Pd was studied in PBEsol, where its volume per atom equals 14.6 Å³ per atom. As measured, Pd (Fm-3m) has a volume of 14.71 Å³/atom (diffraction).
Within PBE, EuSrSeTe (No. 160) (remark: doubtful) is found to have a DOS within ~0.2 eV of E$_{F}$ of 0.456 states/eV per atom and a DOS spin polarization near E$_{F}$ of 85.05 %.